Simulation summary

## Al2S3 [R-3c], (0001) surface, 10.9 Å film
PET-OMat-S (machine-learned potential) results
surface energy: 0.1 J m-2

## NaLiSc2Te4 [P4/mmm]
SCAN results
heat of formation: -1.2 eV per atom

## SnGeTi2O8 [Pmmm]
AM05 results
volume: 11 A^3/atom

## rutile germanium(IV) oxide [P42/mnm], Sb on the Ge site (SbGe), substitution level 1/8
optB88-vdW results
remark: doubtful: it includes the strain energy of another functional's geometry
substitution energy E_sub: 2.2 eV

## GeBi2Te4 [R-3m], sheet, 2 layers
vdW-DF-cx results
cleaving energy: 0.4 J m-2

## KPb3 [Pm-3m]
DFT (PBEsol) results
theoretical density: 8.941 g/cm³
⟨dNN⟩: 3.514 Å
length of lattice vector a: 4.969 Å
average distance d_avg from K to the 12 nearest atoms: 3.514 Å
average distance d_avg from Pb to the 12 nearest atoms: 3.514 Å

## B1 cadmium(II) selenide
DFT (PBEsol) results
average Fermi velocity: 4.372 10⁵ m/s

## Zr2Ti3N5 [C2/m]
SevenNet-l3i5 (machine-learned potential) results
bulk modulus: 264 GPa

## β-Ge3N4 [P63/m]
DFT (PBEsol) results
remark: doubtful: it includes the strain energy of another functional's geometry
heat of formation: -0.2 eV per atom
lab value: Ge3N4 (phase not stated): formation enthalpy -0.099 eV/atom (298 K)

## WSiC2(010) surface [Pmn21], thickness t = 6.6 Å
MACE-MPA-0 (machine-learned potential) results
surface energy: 3.0 J m-2

## WMoSe4 [Pmma], isolated sheet, 1-layer-thick film
PBE0@PBE results
computed minimum direct energy gap: 2.779 eV
lab value: bulk WMoSe4 (alloy, P63/mmc): smallest direct gap 1.56 eV (optical absorption at room temperature)

## tungsten mononitride(10-10) surface [P63mc], thickness t = 5.0 Å
DFT (PBEsol) results
remark: doubtful
electronic density of states near the Fermi level (within about 0.4 eV): 0.805 states/eV per atom

## ScGe2NbO8 [I-4]
optB88-vdW results
computed largest energy gap near the Fermi level: 2.892 eV
computed energy of the lowest unoccupied state relative to the highest occupied state: 2.892 eV

## BiSbI6, isolated sheet
GLLB-SC results
computed band-gap energy: 3.7 eV

## γ-TiCu [P4/nmm], neutral Ti vacancy, 32-atom cell, Ti-rich
MACE-MPA-0 (machine-learned potential) results
defect formation enthalpy ΔHf: 2.5 eV

## BaSbBr [Fdd2]
PW91 results
heat of formation: -1.1 eV per atom

## Li2HCl(11-20) surface [R-3m], thickness t = 8.3 Å
DFT (PBEsol) results
ionization energy: 5.2 eV

## AgCoGaO3(100) surface [Pmn21], thickness t = 8.0 Å
r²SCAN+rVV10 results
electronic density of states near the Fermi level (within about 0.2 eV): 0.131 states/eV per atom
spin polarisation of the electronic states near the Fermi level: -53.83 %
maximum site-projected spin moment: 2.623 μ_B

## Ti3MoSi2C6 [C2], neutral missing C atom (VC) (site 1 of 3), 36-atom cell, μi = μi(pure element)
PET-OMat-S (machine-learned potential) results
defect formation enthalpy ΔHf: 1.2 eV

## carbon [R-3m], isolated sheet, number of layers: 4
optB86b-vdW results
remark: doubtful; without LO-TO splitting
ω_max(Γ): 1564 1/cm

## BiSbTe3 [P21/m], isolated sheet, number of layers: 2
HSE06@PBE results
E_vac − E_CBM: 4.2 eV

## NbWMo2S8 [Pmm2]
rev-vdW-DF2 results
remark: doubtful
electronic density of states near the Fermi level (within about 0.4 eV): 0.286 states/eV per atom

## BeZn2SSe2(11-20) surface [P3m1], thickness t = 3.8 Å
SevenNet-0 (machine-learned potential) results
surface energy: 0.2 J m-2

## SrCaPBr(110) surface [P4/mmm], thickness t = 9.2 Å
SevenNet-0 (machine-learned potential) results
surface energy: 0.3 J m-2

## Ni3Cl5Br [Cm]
r²SCAN0 results
maximum site-projected spin moment: 1.695 μ_B

## Cu2ZrP2(0001) surface [P-3m1], thickness t = 18.2 Å
DFT (PBEsol) results
computed band-gap energy: 0.0 eV

## LiCo3Fe3Ge4 [R3m]
WC results
magnetic moment: 0.5 Bohr magnetons per atom

## osmium(VI) oxide [Pm-3m], H on the O site (HO), substitution level 1/24
DFT (LDA) results
remark: doubtful
electronic density of states near the Fermi level (within about 0.4 eV): 0.408 states/eV per atom

## YTaSi2 [Pmc21]
DFT (r2SCAN) results
heat of formation: -0.5 eV per atom

## bcc wolfram(110) surface, thickness t = 11.2 Å
PW91 results
electronic density of states near the Fermi level (within about 0.2 eV): 0.696 states/eV per atom

## pyrochlore cadmium pyrotantalate, Li on the Cd site (LiCd), substitution level 1/8
DFT (PBE) results
computed largest energy gap near the Fermi level: 2.275 eV
computed energy of the lowest unoccupied state relative to the highest occupied state: 0.000 eV
lab value: undoped Cd2Ta2O7 (Fd-3m): band gap 3.35 eV

## Sn2GeSi2 [Imm2], As on the Si site (AsSi) (site 3 of 4), 12.5% As-doped
DFT (LDA) results
electronic density of states near the Fermi level (within about 0.4 eV): 0.178 states/eV per atom